Computed values

## VAu [P4/mmm, #123], -3% uniaxial strain along [001]
r²SCAN results
mean atomic volume: 15.2 A^3/atom

## Ni3Cu5 [P4mm], -1% uniaxial strain along [110]
r²SCAN results
mean atomic volume: 11.0 A^3/atom

## Sr₂Ag₂PSb [P6̄m2, #187], at 2 GPa
HSE12 results
mean atomic volume: 25.1 A^3/atom

## C₁₀H₆O₆ [C2/c, #15]
HSE06+D3(BJ) results
mean atomic volume: 10.2 A^3/atom
measured: volume 10.47 Å³/atom (296 K, diffraction)

## Fe₇Ni₂ [P3̄1m, #162]
MACE-MPA-0 (machine-learned potential) results
mean atomic volume: 11.7 A^3/atom

## CSe₂ [P4₂/mnm, #136]
optB86b-vdW results
mean atomic volume: 29.7 A^3/atom

## Mg₂CuAl [P6₃/mmc, #194]
EAM (force field) results
mean atomic volume: 19.2 A^3/atom

## MnCuCo4Sn2 [P4/mmm], +0.75% biaxial strain in the (001) plane
PBEsol results
mean atomic volume: 12.8 A^3/atom

## BaSF [C2/m, #12]
PBEsol results
mean atomic volume: 21.9 A^3/atom
measured: volume 22.68 Å³/atom (293 K, diffraction)

## TlCu3Se2 [C2/m], +1.5% biaxial strain in the (001) plane
PET-MAD-S 1.6 (machine-learned potential) results
mean atomic volume: 19.9 A^3/atom

## NbCu2CoAl2 [Pmma], -2% uniaxial strain along [010]
r²SCAN+rVV10 results
mean atomic volume: 12.9 A^3/atom

## Y₂Zr₂Se₃S₃ [Pm, #6]
PBEsol results
mean atomic volume: 24.5 A^3/atom

## Li₂MgSiS₄ [I4̄, #82]
PBEsol results
mean atomic volume: 20.0 A^3/atom

## FeRh₄ZnPb₂ [P4/mmm, #123]
rVV10 results
mean atomic volume: 16.6 A^3/atom

## HfSeHBr [R3m, #160]
r²SCAN+D3(BJ) results
mean atomic volume: 18.6 A^3/atom

## As₂SeTe₂ [R3̄m, #166]
rVV10 results
mean atomic volume: 27.9 A^3/atom